NASICON-type CsZr$_2$(PO$_4$)$_3$ was studied in DD-r²SCANH with spin-orbit coupling, where its computed E$_g$ equals 8.46 eV.
Within rev-vdW-DF2, Sb2TeSe2 (Cm) is found to have a mean atomic volume of 30.1 Å^3/atom. As measured, Sb2TeSe2 (R3m) has a volume of 28.79 Å³/atom (diffraction).
Within DFT-r2SCAN, La2 Mg1 O6 Zr1 (P2$_1$/m, No. 11) is found to have an enthalpy of formation of -3.58 eV atom⁻¹.
Within r²SCAN+rVV10, Br1 I1 O2 Y2 (P4mm, No. 99) (temperature: 300) is found to have a vdW-corrected r2SCAN phonon thermal conductivity κ$_{ph}$ in the direction of best heat conduction at room temperature of 7.4 W/m-K, an average lattice thermal conductivity κ$_L$ at room temperature without isotope scattering (Boltzmann transport equation, r2SCAN) of 5.20 W/m-K, a fractional four-phonon contribution to the inverse lifetime of heat-carrying phonons at room temperature from Boltzmann transport theory at the r2SCAN level of 10 % and a Λ$_{50}$ at room temperature (phonon BTE, r2SCAN) of 11.4 nm.
Within r²SCAN+rVV10, Ti2(CN2)N2 (P-3m1) is found to have a mean atomic volume of 10.4 Å^3/atom.
Within DFT-r2SCAN, Cu1 F2 K1 O1 (P4/mmm, No. 123) is found to have a mean atomic volume of 12.5 Å^3/atom.
Within r²SCAN+rVV10, ZnSb2 (I4122) is found to have a volumetric mass density of 6.27 g/cm^3, an energy above the lowest-energy combination of other phases of 77 meV/atom, a cohesion energy of 2.40 eV atom⁻¹ and a density of states at the Fermi energy of 0.02 per eV per atom.
Within r²SCAN+rVV10, Na2 P2 Pd1 (Cmcm, No. 63) is found to have a volumetric mass density of 3.41 g/cm^3 and a cohesion energy of 3.28 eV atom⁻¹.